According to HSEsol, hexagonal tantalum carbide (TaC₂) (P6/mmm) has a volume per atom of 8.8 Å^3/atom.
At the r2SCAN meta-GGA level, triclinic Na₂CdSnSe₃S (P1) shows a volume per atom of 29.5 Å^3/atom.
At the PET-MAD-S 1.6 (machine-learned potential) level, hexagonal titanium tantalum aluminum carbide (TiTa₂AlC₂) (P6₃/mmc) shows a volume per atom of 12.9 Å^3/atom.
According to SCAN0, tetragonal Cd₂SnGeP₄ (I-4) has a volume per atom of 23.5 Å^3/atom.
At the DFT (PBEsol) level, rhombohedral Ga₂AlBN₄ (R3m) shows a volume per atom of 9.8 Å^3/atom.
At the HSE06 hybrid DFT level, trigonal TlGeSbCl₆ (P312) shows a volume per atom of 32.9 Å^3/atom.
At the DFT (PBEsol) level, tetragonal MgCu₂GeTe₄ (I-42m) (under an applied pressure of 6 GPa) shows a volume per atom of 25.4 Å^3/atom.
According to HSE06 hybrid DFT, tetragonal WRu₄Al₃ intermetallic (I4/mmm) (-2.25% [100] uniaxial strain) has a volume per atom of 13.4 Å^3/atom.
At the DFT (PBEsol) level, orthorhombic Sc₂Se₂Te (Immm) (under an applied pressure of 4 GPa) shows a volume per atom of 23.7 Å^3/atom.
According to r2SCAN meta-GGA, tetragonal vanadium titanium silicide (VTiSi) (I4/mmm) has a volume per atom of 14.3 Å^3/atom.
According to N12, rhombohedral Cu₂Ge₂STe₃ (R3m) has a volume per atom of 20.5 Å^3/atom.
According to PET-MAD-S 1.6 (machine-learned potential), orthorhombic Cu₂HgSiSe₂S₂ (Fmm2) has a volume per atom of 20.9 Å^3/atom.
According to DFT (PBEsol), tetragonal MoCr₈ intermetallic (I4/mmm) has a volume per atom of 11.7 Å^3/atom.
At the MACE-MPA-0 (machine-learned potential) level, BaCa3S4 (P4/mmm) (at 2 GPa) shows a volume per atom of 25.4 Å^3/atom.
At the r2SCAN meta-GGA level, trigonal In₂NP (P3m1) (biaxial ε∥ = +1.5%, (0001) plane) shows a volume per atom of 20.7 Å^3/atom.
At the HSE06 hybrid DFT level, tetragonal ZrZnIn₂ intermetallic (P4/mmm) shows a volume per atom of 20.1 Å^3/atom.
At the r²SCAN+rVV10 level, tetragonal sodium silver indium sulfide (NaAgIn₂S₄) (I-4) shows a volume per atom of 25.2 Å^3/atom.
According to PET-OMAD-S (machine-learned potential), monoclinic silver indium selenide (AgInSe₂) (C2/m) has a volume per atom of 21.7 Å^3/atom. Experiment gives AgInSe2 (I-42d) a volume of 27.00 Å³/atom (diffraction).
At the DFT (PBEsol) level, tetragonal ordered Sr₀.₅Ca₀.₅O (I4₁/amd) shows a volume per atom of 15.2 Å^3/atom.
At the DFT-LDA level, tetragonal zirconium copper arsenide (Zr₂CuAs₄) (P-4m2) (biaxial ε∥ = -1.5%, (001) plane) shows a volume per atom of 17.5 Å^3/atom.
At the HSE06 hybrid DFT level, monoclinic Cu₂Ag₂In intermetallic (Cm) shows a volume per atom of 16.2 Å^3/atom.
At the r2SCAN meta-GGA level, cubic magnesium yttrium carbide (MgY₃C) (Pm-3m) (+2% [110] uniaxial strain) shows a volume per atom of 25.1 Å^3/atom.
According to SG4, trigonal strontium zinc nitride (SrZn₂N₂) (P-3m1) has a volume per atom of 13.2 Å^3/atom.
According to MACE-MPA-0 (machine-learned potential), tetragonal RhCu₃Al₄ intermetallic (P4/mmm) has a volume per atom of 13.2 Å^3/atom.